With DFT-LDA, we obtain for Pb4SiGe5 in Cm a computed band gap of 0.00 eV.

Calculations on ordered In0.5Ga0.5Sb in P4/nmm, tetragonal with DFT-LDA yield a computed band gap of 0.00 eV. When In0.5Ga0.5Sb (alloy, F-43m) is measured, the band gap is 0.34 eV.

With r²SCAN, we obtain for NbCo4Ga in F-43m, cubic a computed band gap of 0.00 eV.

Calculations on SrBiBO4 in C2/m, monoclinic with DFT-LDA yield a computed band gap of 3.13 eV.

With DFT-LDA, we obtain for Al3PAs2 in Cmc21 a computed band gap of 1.67 eV.

Calculations on CaTaIr in P4/nmm with GGA-PBEsol yield a computed band gap of 0.00 eV.

With HSE, we obtain for Ti3Zn2In in Cmmm, orthorhombic a computed band gap of 0.00 eV.

Calculations on AgCuHgGeSe4 in I-4 (+1% biaxial strain in the (100) plane, other dimensions held) with r²SCAN+SOC yield a computed band gap of 0.00 eV.

Calculations on ordered Sc0.5Al0.5YN2 in I-4, tetragonal with M06-HF yield a computed band gap of 8.47 eV.

Calculations on FePt2 in Immm, orthorhombic with HSE12s (remark: doubtful: it relaxed to a cell whose proportions differ from the given one's by over 8%) yield a computed band gap of 0.00 eV.

Calculations on Sc3InO6 in R-3 with HSE yield a computed band gap of 5.63 eV.

With r²SCAN+rVV10, we obtain for Y2PTe in C2/m, monoclinic a computed band gap of 0.00 eV.

Calculations on Ba2Bi2O2Se3 in C2/m, monoclinic with HLE16 yield a computed band gap of 1.93 eV.

With r²SCAN, we obtain for Ga2Al2As3Sb in Cmm2 (+1% uniaxial strain along [010]) a computed band gap of 0.80 eV.

With HSE03, we obtain for zincblende Si0.5Ge0.5 (under +1.5% shear between [001] and [110]) a computed band gap of 0.89 eV. Experimentally, Si0.5Ge0.5 (alloy, amorphous) has an optical gap of 1.43 eV (film, hydrogenated a-Si,Ge:H, about 50 at.% Ge, magnetron sputtered, Tauc plot).

With HISS, we obtain for RhTeS2 in C2/m (+0.8% biaxial strain in the (001) plane) a computed band gap of 0.00 eV.

Calculations on 2H-WSe2 (under uniaxial strain of -1% in the [0001] direction) with GFN1-xTB (tight binding) yield a computed band gap of 1.27 eV. Experimentally, unstrained WSe2 (2H, P63/mmc) has a band gap of 1.3 eV (time-resolved ARPES).

Calculations on RbBa2SbO in P4/mmm, tetragonal (with the lattice vectors of KBa2SbO) with DFT-LDA (remark: doubtful: the gap is so narrow that the bands may be crossed or inverted) yield a computed band gap of 0.03 eV.

With BEEF-vdW, we obtain for LaVO4 in I41/a, tetragonal (initially I41/a) a computed band gap of 3.01 eV. As measured, LaVO4 (monoclinic monazite, P21/c) has a band gap of 3.5 eV (powder).

With HSE, we obtain for Ga2GeSb2Te7 in P-3m1, trigonal (with the lattice vectors of Sc2GeSb2Te7) a computed band gap of 0.00 eV.

Calculations on SiSe2 in P-3m1, trigonal with HSE12s yield a computed band gap of 1.08 eV. As measured, SiSe2 (phase not stated) has a band gap of 2.4 eV.

With HSE, we obtain for ordered Sc0.5In0.5N in P4mm, tetragonal a computed band gap of 1.45 eV.

Calculations on RuRhGa2 in P4/mmm, tetragonal (with the lattice vectors of RuRhAl2) with HSE12s yield a computed band gap of 0.00 eV.

With GGA-PBEsol, we obtain for KBaRu2O6 in Pmmm, orthorhombic (with the lattice vectors of KBaTi2O6) a computed band gap of 0.00 eV.

Calculations on La2Al3Sn in Pmm2, orthorhombic with HISS yield a computed band gap of 0.00 eV.

With SG4, we obtain for HgCu4 in I4/m, tetragonal (under uniaxial strain of +2% in the [110] direction) a computed band gap of 0.00 eV.

With HISS, we obtain for RuPt4 in R-3m, rhombohedral a computed band gap of 0.00 eV.

Calculations on Ba2GeO4 in I4/mmm, tetragonal (with the lattice vectors of Ba2SnO4) with HSE yield a computed band gap of 3.60 eV.

With HISS+SOC, we obtain for ordered In0.25Al0.75P0.5Sb0.25As0.25 in Amm2, orthorhombic (at a pressure of 3 GPa) a computed band gap of 0.61 eV.

Calculations on Ga2S2Te in I41md, tetragonal (-0.75% equibiaxial strain in (110)) with HSE yield a computed band gap of 3.03 eV.

With MS-PBEl, we obtain for MgGa2O3Se in P1, triclinic a computed band gap of 2.46 eV.

With DD-r²SCANH, we obtain for BeCN2 in I-4m2, tetragonal (+3% equibiaxial strain in (001)) a computed band gap of 6.42 eV.